DFT results

We ran PET-MAD-S 1.6+D3(BJ) (machine-learned potential) on C4F12O5Sb2 (space group C2/c) (remark: without LO-TO splitting) and found that its maximum zone-center phonon frequency (no LO-TO splitting) is 1617 cm⁻¹. When TaIrCu4 (space group F-43m) is calculated with PET-OMAD-S (machine-learned potential), the VRH shear modulus G is 91.60 GPa, the aggregate Young's modulus Y (VRH) is 241.9 GPa, the C11 is 357.7 GPa, the C12 is 157.6 GPa, the C44 is 86.35 GPa and the νH is 0.320. We ran GGA-PBEsol on MgZnSe2 (space group #156) and found that its K0 is 55 GPa. We ran LDA on Sb2SSe2 (space group R3m) and found that its calculated bandgap is 0.38 eV. As measured, Sb2SSe2 (alloy, Pnma) has a band gap of 1.25 eV (nanostructure, optical absorption). We ran r²SCAN on Mg6GeO8 (space group #225) (under biaxial strain of -0.8% in the (001) plane) (remark: doubtful) and found that its harmonic average of the effective mass of holes over crystal directions is 1.550 m_e. We ran r²SCAN on layered perovskite Ca3Ti2O7 and found that its unit-cell parameter a is 19.46 angstrom, its lattice parameter b is 5.416 angstrom, its c-axis length is 5.454 angstrom, its density ρ is 3.789 g/cm3, its average distance from each atom to its closest neighbor is 2.035 angstrom and its d_min(O–first shell) is 1.932 angstrom. In the lab, Ca3Ti2O7 (Cmc21) shows a = 19.507 Å (295 K, powder XRD, on the paper's own axes) and a density of 3.75 g/cm³ (annealed at 1200 C). We ran SCAN on PdAuAg2Sn6 (space group P2) and found that its density of states within about 0.2 eV of the Fermi energy is 0.373 states/eV per atom. When MgNi2B2 (space group #139) is calculated with HSE, the min. optical phonon freq. at Γ (imag. as negative) is 214.1 cm⁻¹. When Ag12In3Bi (space group #229) (-3.6% uniaxial deformation along [001]) is calculated with MS1 (remark: doubtful: the k-mesh, or the interpolation on it, may be too coarse), the density of states within about 0.4 eV of the Fermi energy is 0.297 states/eV per atom. When güggenite (MgCu2O3) (-1% uniaxial deformation along [100]) is calculated with optPBE-vdW, the calculated bandgap is 0.00 eV. Experimentally, unstrained MgCu2O3 (Pmmn) has a band gap of 1.0 eV. When CoNiCu (space group #156) (under an applied pressure of 8 GPa) is calculated with GGA-PBEsol, the volume per atom is 10.3 Å³/atom. We ran r²SCAN+rVV10 on Sb2STe2 (space group #10) (-2% uniaxial deformation along [010]) and found that its optical absorption threshold at 10 per micron is 0.933 eV, its reflectance at 589 nm is 61.57 %, its refractive index at 589 nm is 5.077, its imaginary part of the refractive index at 589 nm is 3.989, its refractive index at 193 nm is 1.048 and its imaginary part of the refractive index at 193 nm is 1.631. When Na2AlH5 (space group #123) ((110) in-plane biaxial strain of +3.6%, no out-of-plane cell relaxation) is calculated with DD-PBE0, the calculated bandgap is 4.28 eV. When LiCrTe2 (space group P-3m1) (spins parallel) is calculated with LDA+U, the magnetic moment is 0.76 μB/atom. When Sn8Si7C (space group R3m) is calculated with WC, the calculated bandgap is 0.00 eV. When Si2S3Se (space group #2) (P-1 atomic arrangement with 0% mixed pairs) is calculated with r²SCAN+D4 (remark: doubtful: it includes the strain energy of another functional's geometry), the ΔHf is -0.73 eV per atom. When L12 Fe3Ga (space group Pm-3m) (-1.5% uniaxial strain along [111]) is calculated with optPBE-vdW, the magnetic moment is 1.73 μB/atom. When FePt3 (space group #123) is calculated with WC (remark: not the ground state; doubtful), the magnetocrystalline anisotropy energy (MAE, easy axis positive) is 0.811 meV/atom and the magnetocrystalline anisotropy energy density (positive for an easy axis) is 9.043 MJ/m³. In experiments on FePt3 (chemically disordered, Fm-3m), the magnetic anisotropy constant is 0.006 MJ/m³ (film, uniaxial Ku, disordered by ion irradiation). We ran GGA-PBEsol on LiZrRhPb (space group #216) and found that its min. optical phonon freq. at Γ (imag. as negative) is 148.4 cm⁻¹. We ran r²SCAN on NbMo3Se6Te2 (space group #156) (under an applied pressure of 2 GPa) and found that its density of states within about 0.4 eV of the Fermi energy is 0.268 states/eV per atom. We ran BEEF-vdW on Pb2SBr2 (space group R-3m) and found that its harmonic average of the effective mass of holes over crystal directions is 0.770 m_e, its VRH shear modulus G is 8.13 GPa, its aggregate Young's modulus Y (VRH) is 21.10 GPa, its C11 is 41.52 GPa and its C12 is 13.27 GPa. When PtSn3S6Se2 (space group #5) is calculated with GGA-PBEsol, the ΔHf is -0.42 eV per atom. We ran r²SCAN on NiCr2TiO6 (space group #146) and found that its ΔHf is -2.44 eV per atom. We ran r²SCAN on CaCuO2 (space group #65) (under biaxial strain of +3% in the (010) plane) and found that its volume per atom is 12.3 Å³/atom.